Computed values

Crystal & Symmetry & System & Method & Remark & Result & measured \\
\hline
Ba$_3$FeBi$_2$O$_9$ (barium iron bismuth oxide) & P$\bar{3}$m1 & at 6 GPa & DFT-PBEsol & - & magnetic moment 0.2 μB/atom & - \\
Ti$_3$AlC$_2$ (titanium aluminum carbide) & P6$_3$/mmc & - & DFT-HSE06 & - & theoretical band gap 0.0 eV & band gap 0 eV (MAX phase, a metal, no gap) \\
CdNbIr$_2$ intermetallic & P4/mmm & - & BEEF-vdW & - & elastic Debye temperature 272.9 K & - \\
WCo intermetallic & Pmma & +1.5% biaxial strain in the (001) plane, other dimensions held & TASK & - & density of states within about 0.2 eV of the Fermi level 0.827 states/eV per atom; mean Fermi velocity 3.954 10⁵ m/s & - \\
Pb$_7$Ge$_9$ (lead germanide) & P3m1 & - & DFT-r2SCAN & - & density 7.138 g/cm³; mean distance to the nearest neighbour 2.641 Å; lattice constant a 4.385 Å; lattice constant c 29.39 Å; mean distance from the Pb site to its 4 nearest neighbours 2.784 Å & - \\
Cu$_8$Ag intermetallic & I4/mmm & - & DFT-r2SCAN & - & density of states within about 0.2 eV of the Fermi level 0.290 states/eV per atom & - \\
Ti$_2$Se (titanium selenide) & P6$_3$/mmc & - & r2SCAN+SOC & doubtful: it includes the strain energy of another functional's geometry & formation energy -0.8 eV/atom & - \\
BaAg$_2$VS$_4$ (barium silver vanadium sulfide) & I222 & - & BLYP & - & formation energy -1.0 eV/atom & - \\
AgInSiSe$_4$ & I$\bar{4}$ & - & WC & - & formation energy -0.4 eV/atom & - \\
Ta$_3$AlB$_8$ (tantalum aluminum boride) & P6/mmm & - & DFT-PBEsol & - & volume 9 Å³/atom & - \\
Ba2Ga4Se3STe4 & Pm & - & PET-MAD-S 1.6 (machine-learned potential) & - & formation energy -1.1 eV/atom & - \\
Sc$_2$O$_2$S & P$\bar{3}$m1 & +3% biaxial strain in the (0001) plane, other dimensions held & MACE-MPA-0+D3(BJ) (machine-learned potential) & - & energy relative to the unstrained cell 23.14 meV/atom; mean in-plane stress, positive in tension 8.758 GPa & - \\
CaZn$_2$P$_2$ (calcium zinc phosphide) & P$\bar{3}$m1 & -3% biaxial strain in the (0001) plane & DFT-PBEsol & - & volume 18 Å³/atom & unstrained CaZn2P2 (P-3m1): volume 19.31 Å³/atom (diffraction) \\
Ir$_2$Ni intermetallic & P$\bar{3}$m1 & - & DFT-PBEsol & - & density of states within about 0.2 eV of the Fermi level 1.303 states/eV per atom; mean Fermi velocity 3.899 10⁵ m/s; largest spin moment on one atom 0.081 μB & - \\
NbO$_2$At & Cmcm & - & HLE17 & - & density of states within about 0.2 eV of the Fermi level 0.130 states/eV per atom & - \\
Ag2Sb2O7 & C2/m & - & DFT-PBEsol & - & volume 15 Å³/atom & - \\
ScZn$_3$AlO$_6$ (scandium zinc aluminum oxide) & R3m & - & DFT-r2SCAN & - & hole mass (harmonic mean over directions) 1.194 m_e & - \\
TiAuGa & F-43m & -1.2% biaxial strain in the (001) plane & TPSSh & - & theoretical band gap 0.9 eV & - \\
RhCo3Pt2 & P2/m & - & DFT-PBEsol & - & mean distance from the Rh site to its 12 nearest neighbours 2.609 Å & - \\
HgAsAlSeTe3 & P1 & - & rev-vdW-DF2 & - & lowest optical phonon at the zone centre (negative if imaginary) 38.26 cm⁻¹ & - \\
LiNbS$_3$ (lithium niobium sulfide) & R3c & - & DFT-PBEsol & - & formation energy -1.0 eV/atom & - \\
ordered CuGaSeTe$_{0.5}$S$_{0.5}$ & C2 & - & PBE0+SOC & - & theoretical band gap 2.1 eV & - \\
Ag$_2$Rh$_5$ intermetallic & I4/mmm & +2% uniaxial strain along [001] & PET-OMat-S (machine-learned potential) & - & energy relative to the unstrained cell 2.956 meV/atom; uniaxial stress, positive in tension 3.129 GPa & - \\
Hf$_3$TaIn$_8$ intermetallic & I4/mmm & - & DFT (LDA) & - & density of states within about 0.4 eV of the Fermi level 0.606 states/eV per atom & - \\
InBr$_2$Cl & P1 & - & rVV10 & - & formation energy -1.2 eV/atom & - \\
ordered Sc$_{0.5}$In$_{0.25}$Al$_{0.25}$N & P4mm & - & DFT-r2SCAN & - & volume 11 Å³/atom & - \\
CaMgAu2 & C2/m & - & optB88-vdW & - & volume 22 Å³/atom & - \\
GaO & Imm2 & -1% uniaxial strain along [010] & DFT-PBEsol & - & static dielectric constant 8 & - \\
Mo2IrCuAl2 & F222 & - & DFT-HSE06 & - & lowest optical phonon at the zone centre (negative if imaginary) 93.64 cm⁻¹ & - \\
SO$_3$ & Pnma & - & DFT-HSE06 & doubtful: it relaxed to a cell whose proportions differ from the given one's by over 8% & volume 13 Å³/atom & SO3 (Pna21): volume 14.49 Å³/atom (diffraction) \\
La$_2$Ag$_2$O$_5$ (lanthanum silver oxide) & C2/m & at 2 GPa & PET-OMAD-S (machine-learned potential) & without LO-TO splitting & highest zone-center phonon 528 cm-1 & - \\
SbS2 & C2/m & - & BEEF-vdW & - & formation energy -0.3 eV/atom & - \\